formula  symmetry  case  functional  remark  result  experimental value
LaPd2Sb2  P4/nmm  -  AM05  -  DOS near EF (about ±0.4 eV) 0.406 states/eV per atom  -
Nb₃Al₅  Pmmm  point defect In_Al (site 1 of 4), 1 out of 20  SevenNet-l3i5 (machine-learned potential)  -  substitution energy E_sub 0.71 eV  -
Zr₂Br₃Cl₅  P1  -  PBE+D3(BJ)  -  mean nearest-neighbour (NN) separation for bromine 2.535 Å  -
SiC  P3m1  P substituting for C (site 4 of 5), 1 in 20  r²SCAN  -  lattice parameter along the a axis 3.107 Å; lattice constant c 12.73 Å; mean dopant-site bond length (CN = 4) 2.157 Å; lattice volume change on a per-atom basis 3.020 %  -
HfZrTiN₃  P3m1  point defect As_N (next to 3 Hf and 3 Zr), 1 out of 12  GGA-PBE  -  lattice parameter along the a axis 3.233 Å; lattice constant c 7.854 Å; mean dopant-site bond length (CN = 6) 2.494 Å; lattice volume change on a per-atom basis 6.030 %  -
B1 lead(II) telluride  -  point defect Sb_Te, 1 out of 16  GGA-PBEsol  doubtful  substitution energy E_sub 1.16 eV  -
α-cristobalite silicon dioxide  P4₃2₁2  neutral point defect V_Si, supercell of 24 atoms  LDA  -  average outward movement of the atoms coordinating the defect site -0.256 Å; displacement d_max of the most displaced host atom 0.610 Å  -
Cd₃Hg₃S₃TeSe₂  P31m  -  LDA  doubtful: it includes the strain energy of another functional's geometry  mixing enthalpy with respect to P3m1 CdHgSSe and P3m1 CdHgSTe -1.695 meV atom⁻¹  -
ferrous iodide  -  point defect Ga_Fe in a sheet, +0.5% in-plane biaxial strain, 25% Ga doping  GGA-PBE  not the ground state  vacuum work function 4.82 eV  -
Ga₃AlSb₄  Cm  -  GGA-PBEsol  -  minimum interatomic distance 2.643 Å  -
anti-Ruddlesden–Popper Ca₄Bi₂O(100) surface  -  t_film = 9.4 Å  r²SCAN  -  conduction band minimum below the vacuum level 2.65 eV  -
LiAgO  P-42m  -  GGA-PBEsol  -  computed largest energy gap near the Fermi level 0.777 eV; computed energy gap between occupied and unoccupied states 0.777 eV  -
LiAgBi2I8  C2/m  -  r²SCAN  -  atomic volume 39.7 Å³/atom  -
m-zirconium oxide  -  neutral point defect V_O (3-fold site), 24-site supercell, μ_O at the O-rich limit  GGA-PBEsol  doubtful: it includes the strain energy of another functional's geometry  formation energy 6.37 eV  -
K₄Cl₃Br  R-3m  +1% biaxial strain in the (0001) plane ({111} of the parent cubic lattice)  GGA-PBE  -  computed largest energy gap near the Fermi level 4.663 eV; computed energy gap between occupied and unoccupied states 4.663 eV  -
RuRhAl₂  P4/mmm  -  GGA-PBE  -  DOS near EF (about ±0.2 eV) 0.401 states/eV per atom; average electron speed at the Fermi level 5.567 10⁵ m/s  -
zinc(II) oxide(10-10) surface  -  t_film = 11.4 Å  r²SCAN  doubtful: it includes the strain energy of another functional's geometry  specific surface energy 1.04 J m-2  -
LiAg₂Cd(110) surface  Fm-3m  t_film = 4.6 Å  r²SCAN  -  vacuum work function 3.71 eV  -
TaNbAl₆  C2/m  point defect Hg_Al (next to 8 Al, 2 Nb and 2 Ta), 1 out of 36  GGA-PBEsol  -  lattice parameter along the a axis 9.378 Å; cell parameter along the b axis 3.841 Å; lattice constant c 7.677 Å; mean dopant-site bond length (CN = 12) 2.856 Å; lattice volume change on a per-atom basis 0.943 %  -
3R-tungsten disulphide  -  nanosheet, 3L  LDA  doubtful  IP 5.25 eV  WS2 (R3m): ionisation energy 5.74 eV (film, 1 layer)
barium telluride  -  (110) slab, approx. thickness 10 Å, Sr instead of the outermost Ba  PW91  -  IP 4.37 eV  -
1T-Li₂MnO₂(0001) surface  -  t_film = 5.2 Å  PW91  doubtful: it includes the strain energy of another functional's geometry  specific surface energy 0.48 J m-2  -
gallium(II) telluride  -  point defect Sb_Te in a sheet, 1 out of 18  GGA-PBE  doubtful  vacuum work function 5.05 eV  -
SnBiSbTe₄  R3m  nanosheet, thickness 1 layer  HSEsol  doubtful  IP 5.30 eV  -